DFT results

crystal  symmetry  case  method  result  lab value
MgBa2C6O6N6  R-3  -  HSE06  E_form -1.25 eV/atom  -
Al6Ni12Sb  R-3  -  r2SCAN  volume 11.7 Å^3/atom  -
CdAg2GeTe4  I-4  temperature: 600, bands: hse06, carriers: electrons, doping: 19  perturbation theory (r2SCAN)  ion-clamped dielectric constant passed to AMSET 11.7  -
MgTe  R-3m  -  HSE06  calculated band gap 1.73 eV  MgTe (F-43m): band gap 3.6 eV
GaMnFe2  P4/mmm  -  r2SCAN  mass density 7.78 g/cc; energy relative to competing phases 30 meV/atom; E_coh 3.96 eV/atom; electronic DOS g(EF) 0.57 per eV per atom  -
WAl2CN2  P3m1  -  PBEsol  bulk elastic modulus 250 GPa  -
AlSi2As  R3m  temperature: 300  PET-OMAD, anharmonic (SCPH), static frequency at 300 K, on a structure that the potential relaxed and DFT didn't  static frequency of the lowest Γ-point optical phonon at room temperature from SCPH with a machine-learned potential 77 1/cm  -
rock-salt VC  -  -  r2SCAN  mass density 5.87 g/cc; energy relative to competing phases 72 meV/atom; E_coh 6.68 eV/atom; electronic DOS g(EF) 0.54 per eV per atom  density 5.71 g/cm³ (cubic), cohesive energy 6.9 eV per atom (cubic, atomization energy from thermochemical data at 298 K)